Computed values

LDA predicts that a two-dimensional crystal of Hf2ZrSe3S2Te has an electron affinity (EA) of 5.29 eV.
MACE-MPA-0 (machine-learned potential) gives In4Ga2As5P (Cm) a bulk modulus B0 of 57 GPa.
PBEsol gives the (001) face of C54 titanium digermanide (Fddd) (6.6 Å thick) a vacuum work function of 4.14 eV.
optB88-vdW gives a two-dimensional crystal of WMoSe4 (Pmma) (1-layer slab) an electron affinity (EA) of 3.92 eV.
PBE+D3(BJ) gives a two-dimensional crystal of Hf3ZrS8 (C2/m) (2 ML) an energy of cleavage of 0.42 J/m2.
r²SCAN gives a neutral v_Si center (site 2 of 2) in HfZrSi2O8 (I-4m2) (supercell of 36 atoms) a calculated largest gap near EF of 3.602 eV and a calculated E_gap (HOMO-LUMO) of 0.082 eV.
r²SCAN gives the (110) surface of CoNiGeSi (Pmm2) (4.4 Å film) an average nearest-neighbor distance of 2.300 Å, a separation of the film's two opposite outermost atomic planes of 2.362 Å and a shortest nearest-neighbor distance of 2.220 Å.
PBE+U predicts that a N_O center (next to 3 Al and 1 Mg) in MgZnAl4O8 (F-43m) (12.5% N substitution) has a total spin magnetic moment of the cell of 1 Bohr magnetons and a maximum site-projected spin moment of 0.524 Bohr magnetons.
PBE gives Fe2Ga3Al3 (P2/m) a unit cell dimension a of 6.276 Å, a lattice parameter b of 6.481 Å and a lattice constant c of 6.285 Å.
revPBE+D3(BJ) gives the (11-20) face of LiCaGaAs2 (P3m1) (8.3 Å thick) an E_vac − E_VBM of 4.02 eV.
PBE predicts that a N_O center (site 7 of 8) in SnSiO4 (P2_1) (1 in every 16 substituted) has a calculated largest gap near EF of 1.740 eV and a calculated E_gap (HOMO-LUMO) of 0.926 eV.
HSEsol predicts that HfTiGe2O8 (I-4m2) has a calculated band gap of 4.37 eV.
SevenNet-l3i5 (machine-learned potential) gives NiAsSe (P2_13) a mean atomic volume of 16.8 Å³/atom. When it is measured, the volume is 16.66 Å³/atom (diffraction).
PBE gives the (311) surface of antifluorite Be2B (Fm-3m) (11.0 Å film) a density of electronic states g(E) within roughly 0.2 eV on either side of the Fermi level of 0.317 states/eV per atom.
PBE gives the (110) face of TaTiRu2 (P4/mmm) (4.4 Å thick) a density of electronic states g(E) within roughly 0.2 eV on either side of the Fermi level of 0.794 states/eV per atom.
PBE predicts that a sheet of Bi4Te3Se3 has an electron affinity (EA) of 4.77 eV.